Simulation summary

rhombohedral intermetallic TaW in R$\bar{3}$m; RPBE (remark: doubtful: it includes the strain energy of another functional's geometry); formation energy 0.41 eV per atom
PtIn4 in Im-3m; DFT (LDA); bulk modulus B 78 GPa
WVSe2Te2 in P-6m2, on the lattice of WMoSe2Te2; DFT (LDA); density of electronic states g(E) within roughly 0.2 eV on either side of the Fermi level 0.426 states/eV per atom; electron spin polarization in an energy window around E$_{F}$ -12.24 %; maximum spin magnetic moment on a single atom 0.689 μ_B
cubic WO$_{3}$ (tungsten(VI) oxide) in Pm$\bar{3}$m, under uniaxial strain of -1.5% in the [001] direction; vdW-DF-cx; mean atomic volume 13.7 Å^3/atom; vs experimental value: unstrained WO3 (P21/c): volume 13.22 Å³/atom (diffraction)
SnOS in P213; HSE06@PBE; calculated VBM–CBM gap 0.84 eV
Sc2YGaN4 in Pmmm; DFT-PBEsol; mass per unit volume 5.450 g/cc; average nearest-neighbor distance 2.202 Å; unit cell dimension a 3.177 Å; lattice constant b 4.637 Å; length of lattice vector c 6.299 Å; average distance from the Y site to its 6 nearest neighbors 2.327 Å
monoclinic intermetallic Ag$_{2}$Cu$_{3}$InSn$_{2}$ in Pm; DFT (r2SCAN); mean atomic volume 18.0 Å^3/atom
tetragonal Ba$_{3}$In$_{2}$O$_{6}$ (barium indium oxide) in I4/mmm; hybrid DFT (HSE06); calculated VBM–CBM gap 2.23 eV; vs experimental value: band gap 2.8 eV (tetragonal, powder)
Y2InN3 in P-3m1; DFT (LDA); unit cell dimension a 3.380 Å; length of lattice vector c 16.28 Å; mass per unit volume 6.901 g/cc; average nearest-neighbor distance 2.371 Å; minimum distance from Y to its nearest neighbors 2.357 Å; longest Y–neighbour distance in the first coordination sphere 2.405 Å
CaHfTa2O8 in P2; DFT-PBE (remark: doubtful); conduction-band effective mass 2.23 m0
SnSi5C6 in P3m1, +3% uniaxial strain along [11-20]; DFT (LDA); conduction-band effective mass 0.39 m0
rhombohedral Rb$_{2}$SeCl$_{3}$I$_{3}$ in R3m, 6 GPa; DFT-PBEsol; (V − V$_{0}$)/V$_{0}$ -21.58 %